First-principles data

| compound | space group | case | theory | remark | result | measured |
|---|---|---|---|---|---|---|
| LaBi | P4/mmm, No. 123 | on the lattice of LaSb | DFT (PBEsol) | - | C33 127.3 GPa; C44 9.61 GPa; νH 0.350 | - |
| C12H14N4O6Zn | P-1, No. 2 | at 2 GPa | rVV10 | - | me* 1.69 m₀ | - |
| NaSn2As2 | R-3m | +0.75% uniaxial strain along [1-100] | DFT (PBEsol) | - | cell length a 4.022 Å; cell parameter along the c axis 27.48 Å; mass density 5.337 g/cm3; nearest-neighbor distance averaged over all atoms 2.764 Å; shortest bond length from Sn to its first coordination sphere 2.686 Å; d_max from Sn to its first coordination shell 2.691 Å | unstrained NaSn2As2 (R-3m): a = 4.006, c = 27.581 Å (diffraction) |
| CS2 | P63/mmc | at 1.5 GPa | MS-PBEl | doubtful: it includes the strain energy of another functional's geometry | enthalpy with the Pnma phase taken as zero 1520 meV per atom | - |
| PtAgCuAl | Pmmm, No. 47 | - | r2SCAN meta-GGA | - | average DOS within approximately ±0.2 eV of the Fermi level 0.350 states/eV per atom; average electron speed at the Fermi level 7.557 10⁵ m/s | - |
| CTe2 | Pbcn, No. 60 | - | rVV10 | doubtful | mh* (harmonic average over directions) 0.299 m₀ | - |
| K2PbSnGeSe4 | Cm, No. 8 | - | WC | - | theoretical energy gap 0.77 eV | - |
| AgPd2Sn4 | R-3m | on the lattice of AgCu2Sn4 | r2SCAN meta-GGA | doubtful | average DOS within approximately ±0.2 eV of the Fermi level 0.330 states/eV per atom | - |
| VNb2Si2C5 | P3m1, No. 156 | - | PET-OMat-S (machine-learned potential) | - | C11 298.9 GPa; C12 127.9 GPa; C13 129.3 GPa; C33 308.2 GPa; C44 -41.50 GPa | - |
| Pb4GeS2Se3 | R-3m, No. 166 | - | HSE06 hybrid DFT | - | mass density 7.463 g/cm3; nearest-neighbor distance averaged over all atoms 2.956 Å; cell length a 4.222 Å; cell parameter along the c axis 51.99 Å; Ge-site bond length averaged over the 6 nearest neighbours 2.871 Å | - |
| CoPt3 | C2/m, No. 12 | spins 120° spiral | DFT (PBEsol) | - | nearest-neighbor distance averaged over all atoms 2.665 Å | - |
| Hf2CN4 | P-3m1 | - | r2SCAN meta-GGA | - | me* 0.90 m₀ | - |
| CsMg2Sn2As3 | Pmmm, No. 47 | - | r2SCAN meta-GGA | - | mass density 4.481 g/cm3; nearest-neighbor distance averaged over all atoms 2.898 Å; cell length a 4.531 Å; cell length b 4.782 Å; cell parameter along the c axis 11.01 Å; Sn-site bond length averaged over the 4 nearest neighbours 2.841 Å | - |
| C6H3F3 | C2/c, No. 15 | - | r2SCAN+D3(BJ) | - | theoretical minimum direct band gap 4.767 eV | - |
| Si3As4 | P-43m, No. 215 | -4.5% uniaxial strain along [111], other dimensions held | PET-MAD-S 1.6 (machine-learned potential) | without LO-TO splitting | maximum zone-center phonon frequency (no LO-TO splitting) 452 1/cm | - |
| AsBi | C2/m, No. 12 | - | r2SCAN meta-GGA | doubtful: it relaxed to a cell whose proportions differ from the given one's by over 8% | Hill-averaged shear modulus GH 13.69 GPa; Young's modulus (Voigt–Reuss–Hill average) 35.07 GPa; νH 0.281; longitudinal sound speed in the polycrystalline material 2.413 km s⁻¹; transverse elastic wave velocity in the polycrystal 1.332 km s⁻¹; ΘD (elastic) 141.3 K | - |